NaInSi2O6 (space group C2/c), (001) surface, 7.7 Å film
functional: r2SCAN
ionization potential (IP): 5.9 eV

ZrS2I2, Te_S (site 2 of 2) in a sheet, substitution level 1/12
functional: r2SCAN+rVV10
ionization potential (IP): 6.1 eV

stishovite (SiO2), (100) surface, film thickness 4.2 Å
functional: r2SCAN
ionization potential (IP): 9.3 eV
experiment: SiO2 (amorphous): ionisation energy 9.4 eV

RbNaZnS2 (space group C2/c), (001) surface, film thickness 10.6 Å
functional: r2SCAN+SOC
ionization potential (IP): 4.6 eV

SrZrSe3 (space group Pnma), (010) surface, 7.9 Å film
functional: HISS
ionization potential (IP): 6.2 eV

YTlGeBr6, thin (11-20)-oriented layer, thickness: approx. 14 Å, indexing: ordered cell
functional: HISS
ionization potential (IP): 7.2 eV

ScBi2SbTe6 (space group Pm), two-dimensional crystal, 2-layer-thick film
functional: rVV10
remark: doubtful
ionization potential (IP): 5.5 eV

MgY2GeO6 (space group R-3), (11-20) surface, film thickness 5.4 Å
functional: r2SCAN+rVV10
ionization potential (IP): 6.5 eV

MgSiPAs (space group Cc), (010) surface, film thickness 16.5 Å
functional: LDA
ionization potential (IP): 5.5 eV

SnTeS4 (space group Pmn21), sheet, 3 layers
functional: rVV10
ionization potential (IP): 6.2 eV

Ca2Cu2AsSb (space group P-6m2), (11-20) surface, film thickness 6.4 Å
functional: r2SCAN
ionization potential (IP): 4.3 eV

alpha-PbO2-type SnO2, (110) surface, film thickness 7.3 Å
functional: r2SCAN+D3(BJ)-ATM
ionization potential (IP): 7.6 eV
experiment: SnO2 (rutile, P42/mnm): ionisation energy 8.5 eV

CoTeO3 (space group Pnma), (001) surface, film thickness 7.9 Å
functional: r2SCAN+rVV10
remark: not the ground state
ionization potential (IP): 5.3 eV

NaTl2CrCl6 (space group P-3m1), (10-10) surface, film thickness 17.9 Å
functional: r2SCAN+rVV10
ionization potential (IP): 6.6 eV

Cd4ZnS4Se (space group Imm2), (010) surface, 4.1 Å film
functional: HSE03+SOC
ionization potential (IP): 6.2 eV

BaZnOS (space group Pca21), (100) surface, 15.6 Å film
functional: r2SCAN+D4
ionization potential (IP): 4.4 eV

FrPbCO3F (space group P-6m2), (11-20) surface, film thickness 10.8 Å
functional: HSE06
ionization potential (IP): 6.1 eV

CsClF6 (space group R-3m), (11-20) surface, film thickness 8.6 Å
functional: HSE06
ionization potential (IP): 8.5 eV

HgPH3 (space group P21/m), sheet, 2 layers
functional: r2SCAN
ionization potential (IP): 5.1 eV

AgAlS2 (space group Pna21), (010) surface, film thickness 11.8 Å
functional: HSE06
ionization potential (IP): 6.8 eV

Sr4Sb2O (space group I4mm), (100) surface, film thickness 4.9 Å
functional: SCAN+rVV10
ionization potential (IP): 2.6 eV

InGaSSe (space group Pmn21), (100) surface, film thickness 9.7 Å
functional: HSE06
ionization potential (IP): 6.1 eV

SrZrPdTe3 (space group P21/m), (010) surface, film thickness 8.2 Å
functional: HSE06
ionization potential (IP): 4.8 eV

BaH4O2Br2 (space group C2/c), (001) surface, 15.2 Å film
functional: r2SCAN+D3(BJ)-ATM
ionization potential (IP): 6.8 eV

Cs4KH5 (space group R-3m), (11-20) surface, film thickness 4.3 Å
functional: HSE06
ionization potential (IP): 3.8 eV

Li2TiN2 (space group P-3m1), (11-20) surface, film thickness 7.6 Å
functional: GAM
ionization potential (IP): 3.5 eV

MnPd2O6 (space group P-31m), two-dimensional crystal, number of layers: 1
functional: r2SCAN
ionization potential (IP): 8.1 eV

InGaSb2 (space group I-42d), (110) surface, film thickness 13.4 Å
functional: PBEsol
ionization potential (IP): 4.5 eV

Hf2TiS5Se, two-dimensional crystal
functional: r2SCAN
ionization potential (IP): 6.3 eV

Tl2ZrBr6, thin (001)-oriented layer, roughly 12 angstroms thick, using the ordered phase's crystallographic axes, outermost bromine atoms replaced by chlorine
functional: LDA
ionization potential (IP): 6.6 eV

La2PdO2 (space group I4/mmm), (100) surface, film thickness 3.9 Å
functional: HISS
ionization potential (IP): 3.7 eV

Ba2FeBiO6 (space group Fm-3m), (110) surface, 5.8 Å film
functional: r2SCAN+rVV10
remark: not the ground state
ionization potential (IP): 5.5 eV